Compound & Symmetry & Method & Remark & Cell volume per atom [Å³ per atom] & experiment \\
\hline
TiTaGe & I4/mmm & DFT (r2SCAN) & - & 17.1 & - \\
Ga$_3$AlN$_2$As$_2$ & Cm & PET-OMAD-S (machine-learned potential) & - & 16.4 & - \\
PbSnSTe & C2/m & N12 & doubtful: the cell's symmetry or starting geometry may have kept it from a lower structure & 28.7 & - \\
CaBi$_2$O$_6$ & P$\bar{3}$1m & MACE-MPA-0 (machine-learned potential) & - & 15.4 & - \\
Ti5Co6Cu & Immm & PET-OMat-S (machine-learned potential) & - & 12.7 & - \\
MgLa$_2$NbO$_6$ & R$\bar{3}$ & DFT (r2SCAN) & - & 12.7 & - \\
Sn$_8$Se$_7$S & P1 & r2SCAN+rVV10 & - & 26.9 & - \\
Ca$_5$As$_4$P$_4$ & C2/m & PET-OMAD-S (machine-learned potential) & - & 23.1 & - \\
Fe$_2$Ni$_3$Cu & P4/mmm & DFT (r2SCAN) & - & 11.1 & - \\
Cu$_3$Sn & P6$_3$/mmc & MACE-MPA-0 (machine-learned potential) & - & 14.5 & Cu3Sn (Cmcm): volume 14.29 Å³/atom (293 K, diffraction) \\
CoPt$_2$Cu$_2$ & R$\bar{3}$m & MACE-MPA-0 (machine-learned potential) & - & 13.7 & - \\
CdZn$_4$O$_5$ & I$\bar{4}$ & DFT (r2SCAN) & - & 12.7 & - \\